With PBE, we obtain for Sr$_{2}$IrO$_{4}$ [I4/mmm] (at 4.5 GPa) a N(E) within ~0.2 eV of E$_{F}$ of 0.527 states/eV per atom.

Calculations on W4Ta3 [C2/m] with PW91 yield a N(E) within ~0.2 eV of E$_{F}$ of 0.532 states/eV per atom.

Calculations on InNbO2 [R-3m, rhombohedral] (at the lattice parameters of ErNbO2) with PBEsol (remark: doubtful) yield a N(E) within ~0.2 eV of E$_{F}$ of 0.750 states/eV per atom.

Calculations on Zr$_{2}$Ti$_{3}$N$_{5}$ [C2/m] (-1.2% [001] uniaxial strain) with PBE yield a N(E) within ~0.2 eV of E$_{F}$ of 0.417 states/eV per atom, a strain energy E$_{s}$ of 1.697 meV per atom and a uniaxial stress (tension positive) of -4.079 GPa.

Calculations on MoPAs [Cmc21] with PBE yield a N(E) within ~0.2 eV of E$_{F}$ of 0.178 states/eV per atom.

With r²SCAN, we obtain for Rh2P [Fm-3m] a N(E) within ~0.2 eV of E$_{F}$ of 0.304 states/eV per atom and an average Fermi velocity of 8.983 10⁵ m/s.

Calculations on WN [P63/mmc] (at 8 GPa) with r²SCAN yield a N(E) within ~0.2 eV of E$_{F}$ of 0.377 states/eV per atom and an average Fermi velocity of 8.496 10⁵ m/s.

Calculations on EuTe [Fm$\bar{3}$m] (+1% [111] uniaxial strain) with PBEsol (remark: doubtful) yield a N(E) within ~0.2 eV of E$_{F}$ of 0.728 states/eV per atom and a spin polarisation near the Fermi level of 83.40 %.

Calculations on BaHfO$_{2}$ [R3m] with PBE (remark: doubtful) yield a N(E) within ~0.2 eV of E$_{F}$ of 0.217 states/eV per atom.

With WC, we obtain for EuTiO$_{3}$ [Pm$\bar{3}$m] (remark: doubtful) a N(E) within ~0.2 eV of E$_{F}$ of 0.224 states/eV per atom and a spin polarisation near the Fermi level of 65.01 %.

With LDA, we obtain for RePt$_{9}$ [P$\bar{6}$m2] (at 6 GPa) a N(E) within ~0.2 eV of E$_{F}$ of 1.452 states/eV per atom.

Calculations on Au with r²SCAN yield a N(E) within ~0.2 eV of E$_{F}$ of 0.272 states/eV per atom and an average Fermi velocity of 14.08 10⁵ m/s.

Calculations on TiTaC$_{2}$ [P4/mmm] with r²SCAN yield a N(E) within ~0.2 eV of E$_{F}$ of 0.282 states/eV per atom and an average Fermi velocity of 7.272 10⁵ m/s.

Calculations on Li3SbAs2Cl2 [Fmm2] (at 3 GPa) with PBEsol (remark: doubtful) yield a N(E) within ~0.2 eV of E$_{F}$ of 0.144 states/eV per atom.

Calculations on Ga$_{2}$BiBr [P$\bar{6}$m2] with rev-vdW-DF2 yield a N(E) within ~0.2 eV of E$_{F}$ of 0.259 states/eV per atom.

Calculations on SnTe [Pnma] with LDA yield a N(E) within ~0.2 eV of E$_{F}$ of 0.036 states/eV per atom, a Voigt–Reuss–Hill shear modulus of 18.16 GPa, a polycrystalline Young's modulus (Hill) of 45.63 GPa and a Hill-averaged Poisson ratio of 0.257. In the lab, SnTe (Fm-3m) shows a shear modulus of 20.8 GPa (isotropic average of measured elastic constants), a Young's modulus of 51.2 GPa (ultrasonic pulse echo) and a Poisson's ratio of 0.267 (isotropic average of measured elastic constants).